{"formula": "Zr3PtPd2Al3", "sg": "P31m", "xc": "optB88-vdW", "DOS near EF (about ±0.4 eV) [states/eV per atom]": 0.696}
{"formula": "FrSnTe3", "sg": "P-1", "xc": "PBEsol", "remark": "doubtful: it relaxed to a cell whose proportions differ from the given one's by over 8%", "lowest zone-centre optic mode frequency (negative when imaginary) [cm-1]": 26.21}
{"formula": "Mg2Ge", "sg": "P31m", "case": "Pb(Mg) (4-fold site), 1 out of 18", "xc": "LDA", "remark": "doubtful: it includes the strain energy of another functional's geometry", "substitution energy E_sub [eV]": 1.45}
{"formula": "CdSnO2", "sg": "Pmm2", "case": "neutral Cd vacancy (site 1 of 2), 24-atom cell, from the pure elements", "xc": "rev-vdW-DF2", "remark": "doubtful: a label or description may not fit the structure that was computed", "E_f [eV]": 2.44}
{"formula": "CdI3", "sg": "C2", "case": "neutral I vacancy (site 1 of 4), 32-atom cell", "xc": "r2SCAN", "mean outward NN displacement Δr around the defect [Å]": 1.140, "maximum host-atom displacement [Å]": 1.217}
{"formula": "A15 V3Pd", "case": "Ag(Pd), 1 out of 8", "xc": "PET-OMAD-S (machine-learned potential)", "substitution energy E_sub [eV]": 1.75}
{"formula": "Cs2PbSbH", "sg": "P21/m", "case": "(010) surface, 13.9 Å film", "xc": "PBEsol", "EA [eV]": 2.71}
{"formula": "Ca2Pd", "sg": "P-62m", "case": "(10-10) surface plane, 20.5 Å thick film", "xc": "LDA", "remark": "doubtful: it includes the strain energy of another functional's geometry", "E_surf [J/m^2]": 0.76}
{"formula": "ErFe2Si2", "sg": "I4/mmm", "xc": "PBEsol", "mean atomic volume [Å³ per atom]": 14.3}
{"formula": "HfNbTi2O8", "sg": "Pmm2", "case": "V(O)^{0} (site 5 of 8), 24 atoms/cell", "xc": "HISS", "DOS near EF (about ±0.4 eV) [states/eV per atom]": 0.197}
{"formula": "YPt4Ge", "sg": "Pmma", "xc": "HISS", "DOS near EF (about ±0.4 eV) [states/eV per atom]": 0.242}
{"formula": "InAl4BP6", "sg": "Cm", "xc": "GFN1-xTB (tight binding)", "mean atomic volume [Å³ per atom]": 20.7}
{"formula": "SnZn3S4", "sg": "P-43m", "xc": "PBEsol", "remark": "doubtful: the gap is so narrow that the bands may be inverted", "directionally averaged hole effective mass (harmonic mean) [m_0]": 0.753}
{"formula": "ordered Ta0.75Nb0.25Au2", "sg": "Immm", "xc": "r2SCAN", "transverse elastic wave velocity in the polycrystal [km s⁻¹]": 1.946, "Debye temperature (elastic) [K]": 252.8}
{"formula": "MgLa2Pt2Al3", "sg": "Cm", "case": "(010) surface plane, 4.3 Å thick film", "xc": "PBEsol", "DOS near EF (about ±0.2 eV) [states/eV per atom]": 0.807}
{"formula": "La2Pt3AgGe4", "sg": "C222", "case": "Sb substituting for Ge (site 3 of 3), 1 in 12", "xc": "optB88-vdW", "remark": "doubtful: it includes the strain energy of another functional's geometry", "substitution energy E_sub [eV]": 0.01}
{"formula": "SrBiO3", "sg": "R-3", "case": "(11-20) surface plane, 12.2 Å thick film", "xc": "HSE06", "VBM depth below vacuum [eV]": 5.63}
{"formula": "HfVGa", "sg": "P4/nmm", "case": "(100) surface, 5.5 Å film", "xc": "LDA", "remark": "doubtful: it includes the strain energy of another functional's geometry", "E_surf [J/m^2]": 2.59}
{"formula": "MgV2O4", "sg": "I41/amd", "case": "Cu(V), 1 out of 8", "xc": "HSE06", "DOS near EF (about ±0.4 eV) [states/eV per atom]": 0.092, "total spin moment per cell [Bohr magnetons]": 0.000, "highest spin magnetic moment among all atomic sites [Bohr magnetons]": 1.635}
{"formula": "La4Au6CuAgAl8", "sg": "I-42m", "xc": "r2SCAN", "DOS near EF (about ±0.4 eV) [states/eV per atom]": 0.486, "E_mix (ref. La2Au3AgAl4 and La2Au3CuAl4, both P-4m2) [meV/atom]": -3.118}
{"formula": "Zr2Co2Sn", "sg": "Cmmm", "xc": "r2SCAN", "calculated Eg [eV]": 0.00}
{"formula": "Pd4Ga3Sn", "sg": "R3", "xc": "PBEsol", "mean atomic volume [Å³ per atom]": 15.5}
{"formula": "Sc2SiSe", "sg": "Cmcm", "case": "(001) surface, 7.4 Å film", "xc": "mBEEF", "electron work function [eV]": 3.55}
{"formula": "hexagonal ZnTe", "sg": "P63mc", "case": "Ge(Te), 1 out of 18", "xc": "HSE06", "calculated largest energy gap near the Fermi level [eV]": 1.819, "calculated energy gap between occupied and unoccupied states [eV]": 0.000, "expt.": "ZnTe (P63mc): band gap 2.3 eV (nanostructure, micro-photoluminescence of single nanowires at room temperature)"}
{"formula": "BaCuBiSe3", "sg": "P21/m", "xc": "N12", "calculated minimum direct energy gap [eV]": 0.738}
{"formula": "Co3CuN", "sg": "Pm-3m", "xc": "r²SCAN+rVV10", "DOS near EF (about ±0.4 eV) [states/eV per atom]": 0.541, "near-EF spin polarization [%]": -68.04, "highest spin magnetic moment among all atomic sites [Bohr magnetons]": 1.630}
{"formula": "CaIn2O4", "sg": "Cmcm", "case": "P substituting for O (next to 2 Ca and 3 In), 1 in 16", "xc": "HSE06", "calculated energy gap between occupied and unoccupied states [eV]": 1.018, "total spin moment per cell [Bohr magnetons]": 1, "highest spin magnetic moment among all atomic sites [Bohr magnetons]": 0.416}
{"formula": "Ga4PAs2Sb", "sg": "I-4", "xc": "r2SCAN", "E_f [eV atom⁻¹]": -0.39}
{"formula": "ordered Si0.25Ge0.75S", "sg": "C2", "xc": "rev-vdW-DF2", "remark": "doubtful: the cell and its end members may not have kept one structure", "E_mix (ref. SiS and GeS, both Imma) [meV/atom]": 2.707}
{"formula": "Y2ScIn3Se6", "sg": "C2/m", "case": "(010) surface, 12.0 Å film", "xc": "HISS", "calculated Eg [eV]": 1.40}
{"formula": "TiMoPd6", "sg": "Pmm2", "xc": "optB88-vdW", "DOS near EF (about ±0.4 eV) [states/eV per atom]": 0.684}
{"formula": "YGaO3", "sg": "C2/c", "xc": "evGW0@r²SCAN", "calculated largest energy gap near the Fermi level [eV]": 5.626, "calculated energy gap between occupied and unoccupied states [eV]": 5.626}